rhombohedral InScCO in R3̄m by PBEsol → cell volume per atom 13.7 Å³/atom
trigonal RuMo₂TiN₄ in P3̄m1 by r2SCAN-L → cell volume per atom 10.0 Å³/atom
cubic AlNiRuSc in F4̄3m by PBEsol → cell volume per atom 13.9 Å³/atom
tetragonal GaZn₂PN₄ in I4̄, biaxially strained by +1% in the (001) plane by r2SCAN+D4 → cell volume per atom 10.6 Å³/atom
L12 Ni3Sn in Pm-3m by LDA → cell volume per atom 12.1 Å³/atom; vs lab value: volume 13.03 Å³/atom (diffraction)
Ta2TiNi6Al3 in Immm by HSE06 → cell volume per atom 12.9 Å³/atom
monoclinic Al₇Mo in P2/m by TPSS → cell volume per atom 15.7 Å³/atom
monoclinic Al₆OsFe₂Ti₂Hf in Cm by r2SCAN → cell volume per atom 14.1 Å³/atom